Computed values

vdW-DF3-opt2 predicts that NbMo3 (space group Fm-3m) has an electronic density of states near the Fermi level (within about 0.4 eV) of 0.540 states/eV per atom. PET-OMAD-S (machine-learned potential) predicts that substitutional vanadium on the tantalum site in tetragonal Ti3TaIn2 (space group P4/mmm, No. 123) (1 of 4 replaced) has a ΔE_sub of 0.05 eV. LAK predicts that P substituting for Te (next to 1 Bi and 5 Sb) in a sheet of BiSb3Se4Te2 (1 in 4) (remark: doubtful) has a net spin magnetic moment per cell of 0.333 μ_B and a maximum atom-resolved spin moment of 0.064 μ_B. DFT-PBEsol predicts that S substituting for Te in NiTe (space group R3m) (1 in 15) has an electronic density of states near the Fermi level (within about 0.4 eV) of 0.545 states/eV per atom. hybrid DFT (HSE06) predicts that Zr3PdPtNiAl3 (space group P-6) (remark: doubtful: it includes the strain energy of another functional's geometry) has an E_form of -0.95 eV/atom. MACE-MPA-0+D3(BJ) (machine-learned potential) predicts that monoclinic Sb2Se2Te (space group Cm, No. 8) has a V/N of 27.9 Å³ per atom. Experimentally, Sb2Se2Te (R3m) has a volume of 28.79 Å³/atom (diffraction). DFT (r2SCAN) predicts that V_In⁰ (site 2 of 5) in monoclinic ordered In0.625Al0.375As (space group Pm, No. 6) (32-atom simulation cell, with respect to the elemental phases) (remark: doubtful) has a formation enthalpy of 3.67 eV. hybrid DFT (HSE06) predicts that Si_Al in orthorhombic CaAl2Se4 (space group Cccm, No. 66) (1 of 12 replaced) has a ΔE_sub of 3.06 eV. r²SCAN+rVV10 gives the (10-10) surface of Y3CoAl3Sn2 (space group P-62m) (6.2 Å film) (remark: doubtful) an electronic density of states near the Fermi level (within about 0.2 eV) of 0.666 states/eV per atom. BEEF-vdW gives monoclinic KCNSe(010) (space group P2_1/c, No. 14) (3.7 Å slab) (remark: doubtful: it includes the strain energy of another functional's geometry) a specific surface energy of 0.17 J/m2. hybrid DFT (HSE06) predicts that Cd_S⁰ (next to 1 Be) in rhombohedral BeCd3S2Te2 (space group R3m, No. 160) (calculated in a cell of 32 atoms) has a theoretical widest band gap in the vicinity of the Fermi level of 0.405 eV and a theoretical energy gap between occupied and unoccupied states of 0.000 eV. hybrid DFT (HSE06) predicts that Y_La in orthorhombic LaScC (space group Pmmn, No. 59) (1 of 12 replaced) has an electronic density of states near the Fermi level (within about 0.4 eV) of 0.569 states/eV per atom. DFT-PBEsol gives trigonal BaMgAg2V2O8 (space group P-3, No. 147) a bulk modulus K of 92 GPa. PBEsol+DMFT gives the (110) surface of Fe5PtPdNi3 (space group P4mm) (3.7 Å film) a theoretical electronic band gap of 0.00 eV. HSEsol predicts that monoclinic Ca3Ni2Ga3 (space group C2/m, No. 12) has an electronic density of states near the Fermi level (within about 0.2 eV) of 0.402 states/eV per atom. PBEsol+DMFT predicts that Fe2Ni (space group Pnma) has a maximum long-time d-shell magnetic moment in the paramagnetic phase of 1.936 μ_B and a maximum instantaneous local moment of a d shell of 2.445 μ_B. DFT-PBEsol predicts that Co_Ni in monoclinic SrNi4Cu8 (space group C2/m, No. 12) (1 of 8 replaced) has an electronic density of states near the Fermi level (within about 0.4 eV) of 0.674 states/eV per atom, a spin polarisation in the vicinity of the Fermi level of -14.51 %, a net spin magnetic moment per cell of 1.515 μ_B and a maximum atom-resolved spin moment of 1.188 μ_B. DFT-PBEsol predicts that cubic MnAl (space group Pm-3m, No. 221) has an electronic density of states near the Fermi level (within about 0.4 eV) of 0.981 states/eV per atom, a spin polarisation in the vicinity of the Fermi level of -76.35 % and a maximum atom-resolved spin moment of 1.838 μ_B. When MnAl (τ, P4/mmm) is measured, the ordered moment is 1.94 μB (for Mn). rVV10 predicts that hexagonal KZnP(11-20) (space group P6_3/mmc, No. 194) (8.1 Å slab) has an electron affinity χ of 2.78 eV. hybrid DFT (HSE06) gives HgBi2 (space group P-3m1) (remark: doubtful: it includes the strain energy of another functional's geometry) an E_form of 0.05 eV/atom. vdW-DF3-opt2 predicts that a two-dimensional (2D) nanosheet of orthorhombic WMoS2Se2 (space group Pmc2_1, No. 26) (1 monolayer) has a conduction-band effective mass of 0.42 m₀. DFT (LDA) gives rhombohedral GeBi2S4 (space group R-3m, No. 166) (remark: doubtful) a hole conductivity effective mass (directional harmonic mean) of 0.403 m₀. r²SCAN-L predicts that Cd substituting for Al in cubic Laves phase LaAl2 (space group Fd-3m) (1 in 32) has an electronic density of states near the Fermi level (within about 0.4 eV) of 0.552 states/eV per atom. r²SCAN+rVV10 gives trigonal CoAu2AgIn(11-20) (space group P3m1, No. 156) (8.7 Å slab) an electronic density of states near the Fermi level (within about 0.2 eV) of 0.378 states/eV per atom, a spin polarisation in the vicinity of the Fermi level of -8.10 % and a maximum atom-resolved spin moment of 1.997 μ_B.